GGA-PBEsol gives monoclinic InGa5As3Sb3 in Cm, #8 a shear modulus (Hill average) of 32.02 GPa, a Young's modulus (Hill average) of 80.73 GPa, a Poisson's ratio (Hill average) of 0.261, a Vickers hardness (empirical estimate) of 4.834 GPa, a longitudinal speed of sound in a polycrystal of 4.236 km/s and a transverse speed of sound in a polycrystal of 2.409 km/s.
GGA-PBEsol gives RbKNb2O6 in P4/mmm (-1.6% uniaxial strain along [001]) a computed smallest direct gap of 1.533 eV.
rev-vdW-DF2 gives trigonal Ta2W2Se5Te3 in P3m1, #156 ((0001) plane strained biaxially by +4.5%) a strain normal to the (0001) plane of -2.033 %.
GGA-PBEsol gives a 2D sheet of ordered AlTe0.5Se0.5 a lattice constant a of 3.900 Å, a lattice constant b of 20.16 Å, a mean distance to the nearest neighbour of 2.518 Å, a height between the outermost atoms of 5.273 Å, a shortest distance from Al to its first shell of neighbours of 2.443 Å and a longest distance from Al to its first shell of neighbours of 2.685 Å.
GGA-PBEsol gives monoclinic LiFeBiNbO6 in Pm, #6 a density of 5.592 g/cm³, a mean distance to the nearest neighbour of 1.917 Å, a lattice constant a of 4.775 Å, a lattice constant b of 3.742 Å, a lattice constant c of 7.667 Å and a β of the conventional cell of 92.90 °.
LDA+U predicts that orthorhombic tungsten vanadium oxide (WVO4) in Cmmm, #65 (ferromagnetic) has a density of states within about 0.4 eV of the Fermi level of 0.271 states/eV per atom, a spin polarisation near the Fermi level of 64.96 % and a largest spin moment on one atom of 1.963 μB.
r²SCAN predicts that tetragonal Al3P2As in I-4m2, #119 has a lowest optical phonon at the zone centre (negative if imaginary) of 116.4 cm⁻¹.
PBE+D3(BJ) gives monoclinic lutetium niobium selenide (LuNbSe6) in Pm, #6 a volume of 22.2 Å³/atom.
GGA-PBEsol predicts that La3MnBr3 in Pm-3m (no spin) has a volume of 29.6 Å³/atom.
GGA-PBEsol gives orthorhombic potassium trisulfide (K2S3) in Cmc21, #36 (+3% (001) biaxial strain, out-of-plane dimension fixed) an energy relative to the unstrained cell of 6.487 meV/atom and a mean in-plane stress, positive in tension of 1.217 GPa.
GGA-PBEsol predicts that KYSn2O6 in P4/mmm has a volume of 13.0 Å³/atom.
GFN1-xTB (tight binding) predicts that fluorite-type CoSi2 in Fm-3m (+3% uniaxial strain along [111]) has a volume of 13.8 Å³/atom. Experiment gives unstrained CoSi2 (Fm-3m) a volume of 12.87 Å³/atom (diffraction).
GGA-PBE gives orthorhombic lead hafnium zirconium oxide (Pb2HfZrO6) in Pmm2, #25 (remark: doubtful) a hole mass (harmonic mean over directions) of 0.578 m_e.
GGA-PBEsol gives GeSi5 in P3m1 (+0.75% biaxial strain in the (0001) plane) (remark: without LO-TO splitting) a highest zone-center phonon frequency of 491 cm-1.
GGA-PBEsol gives monoclinic indium gallium aluminum phosphide (InGaAl2P4) in Cm, #8 ((001) plane strained biaxially by -1.5%) a longest distance from Ga to its first shell of neighbours of 2.380 Å and a strain normal to the (001) plane of 1.289 %.
PET-OMAD-S (machine-learned potential) gives tetragonal PbSiGe2 in P-4m2, #115 a volume of 25.9 Å³/atom.